{"compound": "MnS", "space_group": "I-4m2", "system": "+2% biaxial strain in the (001) plane, other dimensions held", "method": "PBEsol", "calculated band gap [eV]": 0.9}
{"compound": "ZnTiO3", "space_group": "Pna21", "system": "+1.5% biaxial strain in the (001) plane", "method": "HSEsol", "calculated band gap [eV]": 4.4, "experiment": "unstrained ZnTiO3 (R-3): band gap 3.1 eV"}
{"compound": "TiSiC₂", "space_group": "P3m1, No. 156", "system": "(0001) biaxial strain, ε = -1%", "method": "r2SCAN", "calculated band gap [eV]": 1.3}
{"compound": "PbSi₅C₆", "space_group": "P3m1, No. 156", "method": "r²SCAN+D3(BJ)", "calculated band gap [eV]": 0.5}
{"compound": "TaVO₅", "space_group": "P2₁/m, No. 11", "system": "(100) biaxial strain, ε = +2%", "method": "PW91", "calculated band gap [eV]": 1.3}
{"compound": "In₃P₂Sb", "space_group": "I4̄m2, No. 119", "system": "at 3 GPa", "method": "PBE0", "calculated band gap [eV]": 1.4}
{"compound": "ScAl₃C₃", "space_group": "P6₃/mmc, No. 194", "method": "optB88-vdW", "remark": "doubtful: the gap is so narrow that the bands may be crossed or inverted", "calculated band gap [eV]": 0.1}
{"compound": "ScSi₂TaO₈", "space_group": "I4̄m2, No. 119", "system": "(110) biaxial strain, ε = +0.75%", "method": "r²SCANh", "calculated band gap [eV]": 5.0}
{"compound": "Ba2SrTi3O9", "space_group": "Pmm2", "system": "-1% uniaxial strain along [010]", "method": "PBE0", "calculated band gap [eV]": 4.1}
{"compound": "YGaN₂", "space_group": "Cm, No. 8", "system": "in the unit cell of InGaN₂", "method": "HSE06@PBE", "calculated band gap [eV]": 3.0}
{"compound": "MoWS₄", "space_group": "P6̄m2, No. 187", "system": "(0001) biaxial strain, ε = +1%", "method": "PBE+D3(BJ)", "calculated band gap [eV]": 0.8, "experiment": "unstrained MoWS4 (alloy, P63/mmc): band gap 1.4 eV (photoluminescence at ambient conditions)"}
{"compound": "2H-copper gallium oxide", "space_group": "P6₃/mmc, No. 194", "method": "GW (G0W0@PBE)", "calculated band gap [eV]": 2.1, "experiment": "CuGaO2 (phase not stated): optical gap 3.6 eV (direct absorption edge, at F and L points)"}
{"compound": "indium monotelluride", "space_group": "P6₃/mmc, No. 194", "system": "(0001) biaxial strain, ε = -1.2%", "method": "PBEsol+D3", "calculated band gap [eV]": 0.2, "experiment": "InTe (P63/mmc): band gap 2.1 eV (film, 1 layer, scanning tunnelling spectroscopy)"}
{"compound": "GeSi₅", "space_group": "Imm2, No. 44", "system": "uniaxial strain ε = +3% along [001]", "method": "GW (G0W0@PBE)", "calculated band gap [eV]": 0.9}
{"compound": "Ge₂BiSbTe₅", "space_group": "Cm, No. 8", "method": "rSCAN", "calculated band gap [eV]": 0.2}
{"compound": "tetragonal zirconium oxide", "method": "PBEsol", "calculated band gap [eV]": 4.0, "experiment": "band gap 5.8 eV (tetragonal)"}
{"compound": "Ga₄PAs₂Sb", "space_group": "Pm, No. 6", "system": "(100) biaxial strain, ε = -1.5%", "method": "PBEsol", "calculated band gap [eV]": 0.0}
{"compound": "TlLuO₂", "space_group": "R3̄m, No. 166", "method": "PBE0@PBE", "calculated band gap [eV]": 2.9}
{"compound": "B₄As₃Sb", "space_group": "Cm, No. 8", "system": "(001) biaxial strain, ε = -3%", "method": "GFN1-xTB (tight binding)", "calculated band gap [eV]": 0.5}
{"compound": "AgY₃S₃TeSe", "space_group": "P6̄, No. 174", "method": "PBE", "calculated band gap [eV]": 1.7}
{"compound": "vacancy-ordered double perovskite Cs2PbCl6", "space_group": "Fm-3m", "system": "at 3 GPa", "method": "HSE06", "calculated band gap [eV]": 2.1}
{"compound": "ScInAlN₃", "space_group": "Cm, No. 8", "system": "Cm atomic arrangement with 57% mixed pairs", "method": "HSEsol", "calculated band gap [eV]": 2.9}
{"compound": "α-gallia", "method": "PBEsol", "calculated band gap [eV]": 2.7, "experiment": "band gap 5.1 eV (α, corundum)"}
{"compound": "Y₅Al₂N₇", "space_group": "R3̄m, No. 166", "method": "RPBE", "calculated band gap [eV]": 0.2}
{"compound": "MoWO₆", "space_group": "P4mm, No. 99", "system": "(110) biaxial strain, ε = +2.4%", "method": "HSE06@PBE", "remark": "doubtful: the cells may differ in a second way, such as a distortion that only some of them made, so their differences needn't come from the stated change", "calculated band gap [eV]": 1.4}
{"compound": "B₅NP₄", "space_group": "Cm, No. 8", "system": "uniaxial strain ε = -1% along [010]", "method": "PBEsol", "calculated band gap [eV]": 0.6}
{"compound": "In₂GaAlO₆", "space_group": "Cm, No. 8", "system": "uniaxial strain ε = +0.8% along [010]", "method": "HSE06@PBE", "calculated band gap [eV]": 3.1}
{"compound": "beta-Ge3N4", "space_group": "P63/m", "system": "+1% biaxial strain in the (0001) plane", "method": "PBE0@PBE", "calculated band gap [eV]": 3.9}
{"compound": "vacancy-ordered double perovskite potassium bromoplatinate", "space_group": "Fm3̄m, No. 225", "method": "HSE06@PBE", "calculated band gap [eV]": 2.2}
{"compound": "AgCuAl", "space_group": "P3m1", "system": "+2.4% uniaxial strain along [0001], other dimensions held", "method": "vdW-DF2", "calculated band gap [eV]": 0.0}
{"compound": "MgGeTe₃", "space_group": "Pm, No. 6", "system": "(001) biaxial strain, ε = -2.4%", "method": "PBE0", "remark": "doubtful: the step to a band edge, which was taken from another method's bands, may not hold here", "calculated band gap [eV]": 1.4}
{"compound": "Sc₂GeSb₂Se₇", "space_group": "P3̄m1, No. 164", "system": "(0001) biaxial strain, ε = -1.5%", "method": "HSE06", "calculated band gap [eV]": 0.7}